BLYP gives AgAlTe2 (silver aluminum ditelluride) (space group P3m1) a mean atomic volume of 34.9 Å^3/atom. Experiment gives AgAlTe2 (I-42d) a volume of 29.31 Å³/atom (diffraction).
DFT (PBE) predicts that Ti2PtNiSi4 (space group Pm) (+0.8% biaxial strain in the (001) plane) has a near-Fermi-level density of states (DOS, window half-width ≈ 0.2 eV) of 0.372 states/eV per atom, an energy relative to the unstrained structure of 0.888 meV atom⁻¹ and a mean in-plane stress (negative in compression) of 1.505 GPa.
DFT (PBE) predicts that VNbO4 (space group I41md) (uniaxially strained by -4.5% along [001]) has a net magnetization of 0.30 μB/atom.
DFT-LDA gives SnMgAs2 (space group R3m) (remark: doubtful) a near-Fermi-level density of states (DOS, window half-width ≈ 0.2 eV) of 0.088 states/eV per atom.